1. VOS (Pmn21): MACE-MPA-0 (machine-learned potential) (remark: doubtful: it relaxed to a cell whose proportions differ from the given one's by over 8%) average volume per atom 15.3 Å³ per atom
2. Bi5SbTe9, sheet, -0.5% biaxial strain in its plane: PBEsol+D3(BJ) CBM effective mass 0.09 mₑ
3. ordered PbS0.5Se0.5 (R-3m): PBEsol0 computed bandgap 1.22 eV [experiment: PbS0.5Se0.5 (alloy, Fm-3m): band gap = 0.33 eV (300 K)]
4. Ta2TiVGe4 (P2/m): GGA-PBEsol average volume per atom 16.9 Å³ per atom
5. LaRu2Si2 (I4/mmm): DFT-LDA average volume per atom 17.1 Å³ per atom
6. Ru3Sb (Pm-3m): GGA-PBE νH 0.367, polycrystalline longitudinal sound velocity 5.256 km/s, isotropic aggregate VS 2.410 km/s, Debye temperature (elastic) 323.5 K
7. Hf2CS2 (I4/mmm): r2SCAN+D3(BJ) average volume per atom 20.3 Å³ per atom
8. ordered GeS0.5Se0.5 (P4/mmm): r2SCAN meta-GGA heat of formation -0.13 eV per atom
9. B2 nickel monoaluminide: GGA-PBEsol (remark: doubtful) incompressibility 174 GPa [experiment: bulk modulus = 158 GPa]
10. WTiNb2O8 (Pm), uniaxial [001] strain of -1%: GGA-PBEsol maximum first-shell bond length around tungsten 2.046 Å, average strain perpendicular to the loading direction 0.409 %
11. γ′-Fe3NiN: GGA-PBEsol computed bandgap 0.00 eV
12. Ta3VC4 (C2/m): PET-OMat-S (machine-learned potential) (remark: without LO-TO splitting) highest-frequency Γ mode without LO–TO splitting 718 cm^-1